{"compound": "YScIn2N4", "space_group": "Pmm2", "method": "optB88-vdW", "energy of formation [eV/atom]": -1.13}
{"compound": "GeSiO4", "space_group": "P21", "system": "+1.5% strain along [100], no Poisson relaxation", "method": "HSEsol", "computed band gap [eV]": 6.42}
{"compound": "TiRe3S4Te4", "space_group": "R3m", "method": "r²SCAN", "density of states within about 0.4 eV of the Fermi level [states/eV per atom]": 0.440}
{"compound": "SnSi2GeO8", "space_group": "C2", "method": "GGA-PBEsol", "energy of formation [eV/atom]": -2.12}
{"compound": "rock salt TiN", "system": "+0.75% equibiaxial strain in (001)", "method": "GFN1-xTB (tight binding)", "remark": "without LO-TO splitting", "top optical phonon [cm-1]": 299}
{"compound": "D022 NbPd3", "system": "+1.6% equibiaxial strain in (100)", "method": "r²SCAN", "volume [Å³/atom]": 15.5, "experiment": "unstrained NbPd3 (I4/mmm): volume 15.01 Å³/atom (diffraction)"}
{"compound": "Ca2ScNbO6", "space_group": "P4/mmm", "method": "SevenNet-0 (machine-learned potential)", "volume [Å³/atom]": 13.3}
{"compound": "Co4Ge7Si", "space_group": "C2", "system": "-1.5% [100] uniaxial strain", "method": "GGA-PBE", "longest distance from Si to its first shell of neighbours [Å]": 2.413, "mean transverse strain [%]": 0.413}
{"compound": "Mg2STe", "space_group": "P3m1", "system": "+1% equibiaxial strain in (11-20)", "method": "GGA-PBEsol", "lowest optical phonon at the zone centre (negative if imaginary) [cm⁻¹]": 59.59}
{"compound": "rutile GeO2", "system": "under 5 GPa", "method": "rigid-ion Morse (force field)", "remark": "without LO-TO splitting", "top optical phonon [cm-1]": 998, "experiment": "GeO2 (rutile-type, P42/mnm) at ambient pressure: highest zone-centre phonon 873 cm⁻¹ (300 K, micro-Raman spectroscopy)"}
{"compound": "TiNbCo4Al2", "space_group": "Pmm2", "system": "-2% [001] uniaxial strain", "method": "RPBE", "density of states within about 0.2 eV of the Fermi level [states/eV per atom]": 0.900}
{"compound": "Y4InN5", "space_group": "R-3m", "method": "GGA-PBEsol", "energy of formation [eV/atom]": -1.49}
{"compound": "L10 FeNi", "method": "GGA-PBEsol", "density of states within about 0.2 eV of the Fermi level [states/eV per atom]": 0.640, "mean Fermi velocity [10⁵ m/s]": 4.585, "spin polarisation near the Fermi level [%]": -30.22, "largest spin moment on one atom [μB]": 2.533, "experiment": "Fe0.5Ni0.5 (alloy, Fm-3m): ordered moment 2.6 μB (for Fe, neutron diffraction and magnetometry)"}
{"compound": "TaWSi2", "space_group": "P4/mmm", "method": "GGA-PBE", "energy of formation [eV/atom]": 0.28}
{"compound": "SiO2", "space_group": "I-4m2", "system": "+1.5% biaxial strain in the (100) plane", "method": "GGA-PBEsol", "energy relative to the unstrained cell [meV/atom]": 3.181, "mean in-plane stress, positive in tension [GPa]": 1.775}
{"compound": "GaSe", "system": "sheet, biaxial strain ε∥ = +2.4%", "method": "r²SCAN", "ionization energy [eV]": 5.95}